First-principles data

Formula	Space group	System	Method	Remark	Result	experimental value
Pt2GeSi	Pmc21	-	DFT-PBE	-	volume 16.1 Å³ per atom	-
rhombohedral BiTlS2	R-3m	-	GW (G0W0@PBEsol)	-	calculated smallest direct gap 0.821 eV	band gap 0.4 eV
ScNiO3	R3	-	revTPSS	doubtful: the cells may be in different spin or electronic states, so their differences needn't come from the stated change	net magnetic moment 0.20 μB per atom	-
monoclinic HfSi3O8	C2/m	-	GW (G0W0@PBE)	-	calculated smallest direct gap 5.574 eV	-
rhombohedral Cr2InSbO6	R3	-	PBE+U	-	volume 11.9 Å³ per atom	-
Si2GeSn	R3m	-	DFT-PBEsol	-	lowest optical phonon at the zone centre (negative if imaginary) 58.76 cm⁻¹	-
rhombohedral TiMg2GeO6	R3	-	DFT-PBEsol	-	bulk modulus 176 GPa	-
zinc-blende NbN	F-43m	-	DFT-PBEsol	-	formation energy -0.86 eV per atom	NbN (hexagonal): formation enthalpy -55.9 kcal/mol, or -1.21 eV/atom (298 K)
monoclinic NbBiFeLiO6	Pm	-	DFT-PBEsol	-	largest spin moment on one atom 3.917 μB	-
InGaAsSb	Pmm2	+2.4% biaxial strain in the (001) plane	WC	-	volume 29.0 Å³ per atom	-
monoclinic AlIn4P2As3	C2	-	LAK	doubtful: it includes the strain energy of another functional's geometry	formation energy -0.48 eV per atom	-
PtSnTe4	-	two-dimensional crystal	DFT-PBE	doubtful: the gap is so narrow that the bands may be crossed or inverted	calculated smallest direct gap 0.442 eV	-
A-site-ordered spinel Cr4InCuS8	-	-	rSCAN	-	net magnetic moment 0.86 μB per atom	-
tetragonal NiPtFe2	I4/mmm	-	PET-OMat-S (machine-learned potential)	-	lowest optical phonon at the zone centre (negative if imaginary) 155.9 cm⁻¹	-
orthorhombic Ti2WHfO8	Pmm2	-	PET-MAD-S 1.6 (machine-learned potential)	-	lowest optical phonon at the zone centre (negative if imaginary) -82.85 cm⁻¹	-
anti-Ruddlesden-Popper Sr4Sb2O	I4/mmm	-	DFT-PBEsol	-	volume 29.8 Å³ per atom	-
trigonal Ga4TeSe3	P3m1	-3% biaxial strain parallel to (0001), zero out-of-plane strain	PET-MAD-S 1.6+D3(BJ) (machine-learned potential)	-	energy relative to the unstrained cell 17.92 meV/atom; mean in-plane stress, positive in tension -3.969 GPa	-
rock-salt HfN	Fm-3m	-	RPBE	-	density of states within about 0.2 eV of the Fermi level 0.320 states/eV per atom; mean Fermi velocity 10.40 10⁵ m/s	-
tetragonal SnSi3	P-4m2	-	DFT-PBE	-	volume 24.0 Å³ per atom	-
hexagonal RuHfN2	P-6m2	-	DFT-PBE	-	density 11.58 g/cm³; mean distance to the nearest neighbour 2.225 Å; lattice constant a 3.125 Å; lattice constant c 5.215 Å; mean distance from the Ru site to its 6 nearest neighbours 2.227 Å	-
SC16 GaAs	Pa-3	at 1.5 gigapascals	PET-OMAD-S (machine-learned potential)	-	volume 20.4 Å³ per atom	GaAs (F-43m) at ambient pressure: volume 22.59 Å³/atom (diffraction)
Se	P3221	at 4.5 GPa	DFT-r2SCAN	-	calculated smallest direct gap 0.260 eV	Se (P21/c) at ambient pressure: optical gap 2.2 eV (300 K, optical transmission)
hexagonal Al2PBr	P-6m2	-	rev-vdW-DF2	-	lattice constant a 3.812 Å; lattice constant c 16.45 Å; density 2.645 g/cm³; mean distance to the nearest neighbour 2.420 Å; shortest distance from Br to its first shell of neighbours 2.356 Å; longest distance from Br to its first shell of neighbours 2.356 Å	-
tetragonal AlBa2PSe6	P4/mmm	-	PW91	-	density of states within about 0.2 eV of the Fermi level 0.616 states/eV per atom	-
monoclinic Co4B3	C2/c	+1% uniaxial deformation along [001]	PET-OMat-S (machine-learned potential)	-	volume 8.3 Å³ per atom	-
Li5PO	F-43m	-	PBE+D3	-	mean electron effective mass 0.16 electron masses	-
La8MnGa3	P63mc	-	DFT-PBE	-	lattice constant a 10.75 Å; lattice constant c 7.066 Å	-
alpha-PtO2	P-3m1	+1.2% equibiaxial strain in (0001)	PET-MAD-S 1.6+D3(BJ) (machine-learned potential)	-	lowest optical phonon at the zone centre (negative if imaginary) 490.8 cm⁻¹	-
cubic ScN	F-43m	in the InN lattice	PET-MAD-S 1.6 (machine-learned potential)	-	bulk modulus 101 GPa	ScN (Fm-3m): bulk modulus 221 GPa (powder, synchrotron XRD in a diamond anvil cell to 53.9 GPa)
alpha-TiO	-	-	DFT-PBE	-	density of states within about 0.2 eV of the Fermi level 0.359 states/eV per atom	-
tetragonal GeSiO4	I4_1md	+1% biaxial strain parallel to (001), zero out-of-plane strain	DFT-PBEsol	-	mean in-plane stress, positive in tension 4.921 GPa	-
Co8GeSi7	Pm	-	DFT-PBE	-	spin polarisation near the Fermi level -15.54 %; largest spin moment on one atom 0.359 μB	-